At the PBE+D3(BJ) level, BiSb₅Te₆ (No. 156) (+0.5% uniaxial strain along [11-20]) shows a lattice constant a of 4.318 Å, a lattice constant c of 23.36 Å, a density of 6.948 g/cm³, a mean distance to the nearest neighbour of 3.033 Å, a shortest distance from Te to its first shell of neighbours of 3.009 Å and a longest distance from Te to its first shell of neighbours of 3.386 Å.
At the PBEsol level, ζ′-Ag₂Ga (at 6 GPa) shows a lattice constant a of 7.513 Å, a lattice constant c of 2.851 Å, a density of 10.21 g/cm³, a mean distance to the nearest neighbour of 2.666 Å, a shortest distance from Ag to its first shell of neighbours of 2.624 Å and a longest distance from Ag to its first shell of neighbours of 2.908 Å.
According to PBEsol, Mg6ZnS7 (R-3m) (+1% uniaxial strain along [0001]) has a lattice constant a of 3.639 Å, a lattice constant c of 63.09 Å, a density of 2.999 g/cm³, a mean distance to the nearest neighbour of 2.577 Å, a shortest distance from Zn to its first shell of neighbours of 2.537 Å and a longest distance from Zn to its first shell of neighbours of 2.537 Å.
According to rev-vdW-DF2, SnSb₂S₂Te₂ (No. 160) (+1.2% biaxial strain in the (0001) plane) has a lattice constant a of 4.210 Å, a lattice constant c of 38.72 Å, a density of 5.712 g/cm³, a mean distance to the nearest neighbour of 2.882 Å, a shortest distance from S to its first shell of neighbours of 2.756 Å and a longest distance from S to its first shell of neighbours of 3.154 Å.
At the PBE+D3(BJ) level, ordered Mo₀.₇₅W₀.₂₅Se₂ (No. 25) (-0.75% biaxial strain in the (010) plane) shows a lattice constant a of 3.252 Å, a lattice constant b of 12.76 Å, a lattice constant c of 5.632 Å, a density of 7.838 g/cm³, a mean distance to the nearest neighbour of 2.523 Å and a shortest distance from Se to its first shell of neighbours of 2.521 Å.
At the PBE+U level, lithium palladium vanadium fluoride (LiPdVF₆) (No. 163) shows a lattice constant a of 5.208 Å and a lattice constant c of 9.359 Å.
At the PBE level, RuCo2NiSi8 (R3m) (-1% uniaxial strain along [0001]) shows a lattice constant a of 3.820 Å, a lattice constant c of 38.28 Å, a density of 5.173 g/cm³, a mean distance to the nearest neighbour of 2.312 Å, a shortest distance from Co to its first shell of neighbours of 2.251 Å and a longest distance from Co to its first shell of neighbours of 2.347 Å.
At the PBE level, α-LiAlO₂ (No. 166) (at 3 GPa) shows a lattice constant a of 2.810 Å, a lattice constant c of 14.19 Å, a density of 3.384 g/cm³, a mean distance to the nearest neighbour of 1.966 Å, a shortest distance from Al to its first shell of neighbours of 1.920 Å and a longest distance from Al to its first shell of neighbours of 1.920 Å. When LiAlO2 (R-3m) at ambient pressure is measured, a = 2.799, c = 14.18 Å. When LiAlO2 (α, R-3m) at ambient pressure is measured, the density is 3.401 g/cm³.
According to r2SCAN, Ti3N2O3 (Cm) (-1% biaxial strain in the (010) plane) has a lattice constant a of 9.608 Å, a lattice constant b of 3.861 Å, a lattice constant c of 9.746 Å, a density of 4.035 g/cm³, a mean distance to the nearest neighbour of 1.930 Å and a shortest distance from N to its first shell of neighbours of 1.961 Å.
At the PBEsol level, aluminum molybdenum nitride (AlMoN₂) (No. 164) (at 6 GPa) shows a lattice constant a of 2.804 Å, a lattice constant c of 5.245 Å, a density of 7.018 g/cm³, a mean distance to the nearest neighbour of 2.040 Å, a shortest distance from Mo to its first shell of neighbours of 2.178 Å and a longest distance from Mo to its first shell of neighbours of 2.178 Å.
According to PBEsol, tungsten molybdenum nitride (WMo₂N₃) (No. 164) (-1% uniaxial strain along [1-100]) has a lattice constant a of 2.811 Å, a lattice constant c of 17.09 Å, a density of 11.79 g/cm³, a mean distance to the nearest neighbour of 2.157 Å, a shortest distance from N to its first shell of neighbours of 2.150 Å and a longest distance from N to its first shell of neighbours of 2.176 Å.
At the PBEsol level, strontium cobalt zirconium oxide (SrCo₂ZrO₆) (No. 123) (at 9 GPa) shows a lattice constant a of 3.604 Å, a lattice constant c of 7.427 Å, a density of 6.761 g/cm³, a mean distance to the nearest neighbour of 1.962 Å, a shortest distance from O to its first shell of neighbours of 1.833 Å and a longest distance from O to its first shell of neighbours of 1.862 Å.